glaserite-type Tl2MoO4 (P-3m1): calculated and measured properties

Volume
- lab: 19.68 Å³/atom (350 K, diffraction)
- calculated, DFT-r2SCAN: 19.76 Å³/atom
- calculated, r2SCAN+rVV10: 19 Å³/atom